DFT results

Task: estimate the HSE06 hybrid DFT result for MgBaCl<sub>4</sub> (I4<sub>1</sub>/a).
Answer: calculated minimum direct band gap 6.77 eV

Task: estimate the HSE06 hybrid DFT result for NaCl-type CaTe.
Answer: calculated minimum direct band gap 3.51 eV

Task: estimate the HSE06 hybrid DFT result for cubic elpasolite YKCs<sub>2</sub>F<sub>6</sub>.
Answer: calculated minimum direct band gap 8.61 eV, density ρ 3.91 g/cm^3 and ΔE vs. competing phases -16 meV per atom

Task: estimate the HSE06 hybrid DFT result for scheelite NbLaO<sub>4</sub>.
Answer: calculated minimum direct band gap 5.93 eV, density ρ 5.80 g/cm^3 and ΔE vs. competing phases -92 meV per atom
Experimentally, NbLaO4 (monoclinic fergusonite, C2/c) has a band gap of 4.35 eV (powder, UV-vis diffuse reflectance). Experimentally, NbLaO4 (monoclinic, C2/c) has a density of 5.906 g/cm³ (powder, X-ray density, XRD unit cell).